Simulation summary

When the CuIO₆Sr(112̄0) surface [P312, #149] (5.1 Å thin film) is calculated with SevenNet-l3i5 (machine-learned potential), the γ_surf is 0.77 J/m².
We ran HSE06 on AgPt₅ [P4/mmm, #123] and found that its computed band-gap energy is 0.00 eV.
When cubic O₃SrTi [Pm3̄m, #221] is calculated with AM05+U, the computed largest energy gap near the Fermi level is 2.178 eV and the computed HOMO-LUMO energy gap ΔEHL is 2.178 eV. In the lab, it shows a band gap of 3.26 eV (an indirect gap, at a low temperature, by optical absorption, on a single crystal).
When a (112̄0)-oriented slab of PtTeY₂ (≈12-Å-thick layer, indices in the ordered crystal's lattice basis) is calculated with HSE06 (remark: doubtful: the average over energy may be far from the value at the Fermi level itself, and can even change the other way), the N(E) within ~0.2 eV of EF is 0.266 states/eV per atom.
When a Si_Bi center in BiP₂Sr₄ [I4̄2d, #122] (sublattice concentration 1/4) is calculated with rev-vdW-DF2, the N(E) within ~0.4 eV of EF is 0.743 states/eV per atom.
We ran BEEF-vdW on Ca2Ru2O7 [I41/amd] and found that its N(E) within ~0.4 eV of EF is 0.781 states/eV per atom.
We ran r2SCAN on a neutral V_Al center (next to 6 Al, 4 Co and 4 Ru) in Al₆Co₃NiRu₂ [Pmmm, #47] (24 atoms/cell) and found that its mean outward relaxation of the nearest neighbours around the defect is -0.026 Å and its maximum change in position of a host atom is 0.065 Å.
We ran PBEsol on a neutral Zn-on-Hg antisite (next to 3 Se and 1 Te) in Hg2Zn4SeTe5 [P3m1] (48-atom cell) and found that its computed HOMO-LUMO energy gap ΔEHL is 0.000 eV.
When Cu2GeSSe2 [Imm2] is calculated with r2SCAN (remark: doubtful: it includes the strain energy of another functional's geometry), the formation energy is -0.32 eV atom⁻¹.
We ran HSE06 on CoHfPt₂ [I4/mmm, #139] and found that its computed band-gap energy is 0.00 eV.
We ran HSE06 on the Heusler Pd₂SnY(110) surface (4.7 Å thin film) (remark: doubtful: it includes the strain energy of another functional's geometry) and found that its γ_surf is 0.99 J/m².
When Ru₇Ta₃Ti₂ [P3̄m1, #164] is calculated with PBEsol, the N(E) within ~0.4 eV of EF is 1.111 states/eV per atom.
We ran r2SCAN on the NpSe(001) surface [Fm3̄m, #225] (11.4 Å thin film) (remark: doubtful: the cells may be in different spin or electronic states, so their differences needn't come from the stated change) and found that its N(E) within ~0.2 eV of EF is 1.012 states/eV per atom and its DOS spin polarization near EF is 66.46 %.
We ran r2SCAN on the AgCuInSc(110) surface [F4̄3m, #216] (6.9 Å thin film) and found that its N(E) within ~0.2 eV of EF is 0.637 states/eV per atom.
We ran r2SCAN on a neutral V_Np center in NpOS [P4/nmm, #129] (24 atoms/cell) and found that its net magnetic moment of the simulation cell (spin only) is 17.1 Bohr magnetons and its largest single-site spin moment (m_max) is 2.906 Bohr magnetons.
When a neutral V_Se center (site 2 of 2) in Se₃SiY₄ [I4/mmm, #139] (32-atom cell, μi = μi(pure element)) is calculated with HSE06 (remark: doubtful: it includes the strain energy of another functional's geometry), the formation energy is 4.50 eV.
We ran MACE-MPA-0 (machine-learned potential) on the hexagonal Cr₂N(101̄0) surface (8.2 Å thin film) and found that its γ_surf is 2.57 J/m².
We ran HSE06 on Zn3HgV4O14 [C2] and found that its computed band-gap energy is 3.40 eV.
We ran SevenNet-l3i5 (machine-learned potential) on the (11-20) surface of MgHfAs2 [R-3m] (5.7 Å film) and found that its γ_surf is 1.03 J/m².
When a neutral Sb_Al center (next to 1 P and 3 Sb) in ordered AlP₀.₄Sb₀.₆ [Imm2, #44] (30 atoms/cell) is calculated with MGGAC, the computed largest energy gap near the Fermi level is 0.512 eV and the computed HOMO-LUMO energy gap ΔEHL is 0.377 eV.
We ran r2SCAN on a neutral Au_Sn center (next to 4 Au and 8 Pd) in Au₆Pd₇Sn₃ [P4/mmm, #123] (32 atoms/cell) and found that its N(E) within ~0.4 eV of EF is 0.316 states/eV per atom.
When a Sn_Ga center (site 1 of 2) in BaGa₂O₄ [Cc, #9] (sublattice concentration 1/8) is calculated with r2SCAN-L, the net magnetic moment of the simulation cell (spin only) is 1 Bohr magnetons and the largest single-site spin moment (m_max) is 0.274 Bohr magnetons.
We ran PBEsol+SOC on the Br₅Cs₂Ni(100) surface [I4mm, #107] (7.5 Å thin film) and found that its net magnetization is 0.12 μ_B/atom.
We ran HLE16 on the (110) surface of Al2PAs [I-42d] (5.9 Å film) and found that its computed band-gap energy is 1.05 eV.
When a Si_P center (next to 4 Al) in ordered In₀.₂₅Ga₀.₂₅Al₀.₅P [P222₁, #17] (sublattice concentration 1/16) is calculated with DD-r2SCANH, the computed largest energy gap near the Fermi level is 1.564 eV, the computed HOMO-LUMO energy gap ΔEHL is 0.000 eV and the largest single-site spin moment (m_max) is 0.233 Bohr magnetons.
We ran N12 on the BaCu₂P₄(010) surface [Fddd, #70] (12.6 Å thin film) and found that its work function Φ is 3.32 eV.
When a neutral V_O center (site 2 of 4) in Mg₂O₃Zn [Cmmm, #65] (48 atoms/cell) is calculated with r2SCAN, the computed largest energy gap near the Fermi level is 2.548 eV and the computed HOMO-LUMO energy gap ΔEHL is 2.548 eV.
We ran r2SCAN on Mg₂Sc₃Zr [P4/mmm, #123] and found that its N(E) within ~0.4 eV of EF is 1.005 states/eV per atom, its Voigt–Reuss–Hill shear modulus is 35.06 GPa, its aggregate Young's modulus Y (VRH) is 87.14 GPa, its elastic constant C11 is 113.1 GPa, its elastic constant C12 is 11.72 GPa and its elastic constant C13 is 46.85 GPa.
When a Zn_Al center (site 4 of 4) in Al₈Mo₃ [C2/m, #12] (sublattice concentration 1/24) is calculated with PBEsol, the substitution energy E_sub is 0.59 eV.
We ran mBEEF on ZrSnS4 [P21] (remark: doubtful: it includes the strain energy of another functional's geometry) and found that its formation energy is -0.90 eV atom⁻¹.
We ran r2SCAN on a Se_Te center in Pd₅ScTe [P4/mmm, #123] (sublattice concentration 1/4) and found that its N(E) within ~0.4 eV of EF is 0.363 states/eV per atom.
When the AuCaZn₃(110) surface [Cmcm, #63] (15.3 Å thin film) is calculated with HSE06 (remark: doubtful: it includes the strain energy of another functional's geometry), the γ_surf is 0.74 J/m².